EAM (force field) gives Cu$_7$Co (#47) a volume of 11.7 Å³/atom.
r²SCAN+D3(BJ)-ATM predicts that tetragonal chalcocite (Cu$_2$S) (uniaxial strain ε = -1% along [110]) has a volume of 14.3 Å³/atom. When unstrained Cu2S (P43212) is measured, the volume is 15.02 Å³/atom (diffraction).
PET-MAD-S 1.6 (machine-learned potential) gives PbSn4S5 (I4/mmm) a volume of 25.2 Å³/atom.
vdW-DF-C09 predicts that ZrNb$_7$N$_8$ (#47) has a volume of 10.8 Å³/atom.
PET-OMat-S+D3(BJ) (machine-learned potential) gives AlBNAs (P-6m2) (-2% uniaxial strain along [11-20]) a volume of 14.7 Å³/atom.
PET-OMat-S (machine-learned potential) predicts that Si2CGe (Cm) has a volume of 15.2 Å³/atom.
PBEsol gives ordered WSi$_{1.5}$Ge$_{0.5}$ (#38) ((001) in-plane biaxial strain of +2.4%) a volume of 14.3 Å³/atom.
SevenNet-l3i5 (machine-learned potential) predicts that Pb2ZrTiO6 (P4mm) has a volume of 14.4 Å³/atom.
PBEsol gives tetragonal BaTiO$_3$ a volume of 12.8 Å³/atom. In experiments on it, the volume is 12.86 Å³/atom (diffraction).
PBEsol predicts that Ti$_4$Nb$_4$C$_5$ (#8) ((001) in-plane biaxial strain of +3.6%) has a volume of 13.1 Å³/atom.
r2SCAN gives Mo3Sb7 (Im-3m) (+0.5% uniaxial strain along [111]) a volume of 22.3 Å³/atom.
LDA predicts that ordered SnS$_{0.8}$Se$_{0.2}$ (#71) has a volume of 23.6 Å³/atom.
LDA gives LaAuGa$_3$ (#119) a volume of 19.2 Å³/atom.
MACE-MPA-0 (machine-learned potential) predicts that CoNi$_3$GeSi$_3$ (#6) ((001) in-plane biaxial strain of +1%) has a volume of 12.5 Å³/atom.
PBE gives PtPb$_4$ (#68) a volume of 29.3 Å³/atom. Experiment gives PtPb4 (P4/nbm) a volume of 26.55 Å³/atom (diffraction).
PBE+U predicts that TmEu$_2$Ir$_3$Ga$_8$ (#71) has a volume of 19.1 Å³/atom.
r2SCAN gives ordered Hf$_{0.5}$Zr$_{0.5}$O$_2$ (#7) ((001) in-plane biaxial strain of +1.6%) a volume of 11.4 Å³/atom.
GFN1-xTB (tight binding) gives PbSi$_2$N$_4$ (#11) a volume of 13.7 Å³/atom.
SevenNet-0 (machine-learned potential) predicts that Pd$_2$Ni$_6$Ge$_7$Si (#6) ((001) in-plane biaxial strain of -0.5%) has a volume of 14.1 Å³/atom.
RPBE predicts that Sn2GeSiO8 (C2) (-3% uniaxial strain along [100]) has a volume of 17.0 Å³/atom.
PBE predicts that Sr$_2$HfTiO$_6$ (#123) (external pressure of 6 GPa) has a volume of 12.8 Å³/atom.
PET-OMat-S (machine-learned potential) gives otavite (CdCO3) (R-3c) (-3.6% biaxial strain in the (10-10) plane) a volume of 11.6 Å³/atom. In experiments on unstrained CdCO3 (R-3c), the volume is 11.39 Å³/atom (diffraction).
LDA predicts that GeBi$_2$Se$_2$Te$_2$ (#44) has a volume of 29.4 Å³/atom.
SevenNet-l3i5 (machine-learned potential) predicts that rock-salt RbCl (Fm-3m) has a volume of 37.4 Å³/atom. As measured, RbCl (Fm-3m) has a volume of 35.60 Å³/atom (diffraction).
PBEsol gives PdAu (#166) ((0001) in-plane biaxial strain of +1.6%) a volume of 16.0 Å³/atom.
PBE predicts that Ba$_2$OI$_2$ (#72) has a volume of 37.6 Å³/atom.
EAM (force field) gives FeCo$_4$Ni (#156) a volume of 11.2 Å³/atom.
PBEsol predicts that TaMo$_2$N$_3$ (#187) (uniaxial strain ε = +1% along [0001]) has a volume of 10.1 Å³/atom.
SevenNet-l3i5+D3(BJ) (machine-learned potential) gives HfSSe (#11) a volume of 23.1 Å³/atom.
PBE predicts that rock-salt SrSe (#225) has a volume of 31.4 Å³/atom. Experimentally, it has a volume of 30.23 Å³/atom (diffraction).
PET-MAD-S 1.6+D3(BJ) (machine-learned potential) gives TaSbO$_5$ (#107) a volume of 18.2 Å³/atom.
r2SCAN predicts that MoCo$_3$ (#221) (remark: doubtful) has a volume of 11.3 Å³/atom. When MoCo3 (P63/mmc) is measured, the volume is 11.69 Å³/atom (diffraction).